Computed values

According to HSE06, Fr2I5MoO in I4mm (uniaxial strain ∥ [110]: -1.5%) (remark: not the ground state) has an average volume per atom of 45.3 Å3/atom.

At the GGA-PBEsol level, B19 PtTi (-2% equibiaxial strain in (001)) shows an average volume per atom of 14.7 Å3/atom. When unstrained PtTi (Pm-3m) is measured, the volume is 16.26 Å³/atom (diffraction).

According to r²SCAN, AgAl2CuO4 in P-6m2 (-3.6% equibiaxial strain in (0001)) has an average volume per atom of 9.8 Å3/atom.

According to HSE06, AuHf4Ir in P4/mmm has an average volume per atom of 19.7 Å3/atom.

According to MACE-MPA-0 (machine-learned potential), Ba2LaNbO6 in R-3 (-0.8% equibiaxial strain in (0001)) has an average volume per atom of 16.6 Å3/atom. As measured, unstrained Ba2LaNbO6 (C2/m) has a volume of 15.61 Å³/atom (300 K, diffraction).

According to GGA-PBEsol, ordered Cd0.25Hg0.5Zn0.25S0.25Te0.75 in Amm2 has an average volume per atom of 30.3 Å3/atom.

According to GGA-PBEsol, BaCaFP in P4/nmm has an average volume per atom of 24.9 Å3/atom.

According to BEEF-vdW, B4HfTa in Immm has an average volume per atom of 9.5 Å3/atom.

At the GGA-PBEsol level, Nb5Ta2 in R-3m shows an average volume per atom of 17.6 Å3/atom.

At the GGA-PBEsol level, Mg4O3S5 in R3 shows an average volume per atom of 14.7 Å3/atom.

At the optB88-vdW level, BaPdZn2 in R-3m (+1.2% equibiaxial strain in (0001)) shows an average volume per atom of 24.6 Å3/atom.

According to HISS, CuMgNaSe4Sn in I-4 has an average volume per atom of 26.7 Å3/atom.

According to SG4, Mn2NbV in Cmmm has an average volume per atom of 12.7 Å3/atom.

At the HISS level, TiCo2Al3 in P4/mmm shows an average volume per atom of 12.5 Å3/atom.

According to SevenNet-0 (machine-learned potential), Al2COSc6 in Fm-3m has an average volume per atom of 17.7 Å3/atom.

According to HSE06, NiPtRu2 in Cmmm (+2.4% equibiaxial strain in (100)) has an average volume per atom of 13.5 Å3/atom.

According to LDA, Cu3S4Sb in P-43m has an average volume per atom of 18.4 Å3/atom. Experiment gives Cu3S4Sb (I-42m) a volume of 19.55 Å³/atom (diffraction).

At the GGA-PBEsol level, I4Li2Sn in C2/m shows an average volume per atom of 34.9 Å3/atom.

At the SevenNet-0 (machine-learned potential) level, Pd4AuSn in C2/m (-1.5% uniaxial strain along [001]) shows an average volume per atom of 16.7 Å3/atom.

At the GGA-PBEsol level, CoPdZr4 in P4/mmm shows an average volume per atom of 18.5 Å3/atom.

According to SCAN0, As2CuGa3Se2 in P-4m2 has an average volume per atom of 22.0 Å3/atom.

At the LDA level, ordered Sn0.125Si0.875 in R3 (+1.5% equibiaxial strain in (0001)) shows an average volume per atom of 19.5 Å3/atom.

At the SCAN+rVV10 level, Cs2SiGeH6 in Pm shows an average volume per atom of 20.5 Å3/atom.

At the HSE06 level, GaH5Rb2 in I4mm shows an average volume per atom of 18.6 Å3/atom.